{"formula": "SiC", "sg": "I2₁2₁2₁", "case": "under an applied pressure of 20 GPa", "xc": "DFT (r2SCAN)", "cell volume per atom [Å3/atom]": 10.0, "experiment": "SiC (24-layer polytype, R3m) at ambient pressure: volume 10.37 Å³/atom (diffraction)"}
{"formula": "K₄AgCl₅", "sg": "R-3m", "xc": "SevenNet-l3i5 (machine-learned potential)", "cell volume per atom [Å3/atom]": 29.9}
{"formula": "CdTa₂O₆", "sg": "Imm2", "xc": "N12", "orientationally averaged effective hole mass (harmonic average) [mₑ]": 2.052}
{"formula": "NaTlSe₂", "sg": "R3m", "case": "keeping the NaInSe₂ lattice", "xc": "r2SCAN-L", "calculated E_gap [eV]": 0.37}
{"formula": "Ni₅Tl", "sg": "Cmmm", "xc": "hybrid DFT (HSE06)", "remark": "doubtful: the cell isn't fully relaxed", "formation enthalpy [eV atom⁻¹]": 0.07}
{"formula": "FrCs₂I₃F₆", "sg": "C2/m", "xc": "r2SCAN+D4", "remark": "doubtful", "orientationally averaged effective hole mass (harmonic average) [mₑ]": 1.969}
{"formula": "In₂PdNi", "sg": "P4/mmm", "xc": "DFT (r2SCAN)", "cell volume per atom [Å3/atom]": 16.4}
{"formula": "Sr2PtAuZn2Si4", "sg": "C222", "xc": "DFT (PBEsol)", "longitudinal sound speed in the polycrystalline material [km/s]": 4.755, "vt (polycrystal) [km/s]": 2.692, "Debye temperature from elastic constants [K]": 337.9}
{"formula": "CsCdSb", "sg": "P4/nmm", "xc": "r2SCAN+SOC", "remark": "doubtful: it includes the strain energy of another functional's geometry", "formation enthalpy [eV atom⁻¹]": -0.53}
{"formula": "BeZnSnSiAs₄", "sg": "I-4", "xc": "MACE-MPA-0 (machine-learned potential)", "lowest zone-centre optic mode frequency (negative when imaginary) [cm-1]": 89.41}
{"formula": "PtPd₂", "sg": "P-3m1", "case": "biaxially strained by +3% in the (0001) plane", "xc": "SCAN", "cell volume per atom [Å3/atom]": 15.1}
{"formula": "MoZr₂C₃", "sg": "P3m1", "xc": "DFT (r2SCAN)", "ρ [g cm⁻³]": 5.763, "average distance from each atom to its closest neighbor [angstrom]": 2.071, "length of lattice vector a [angstrom]": 3.489, "c-axis lattice parameter [angstrom]": 8.593, "mean Zr-site bond distance (CN = 4) [angstrom]": 2.197}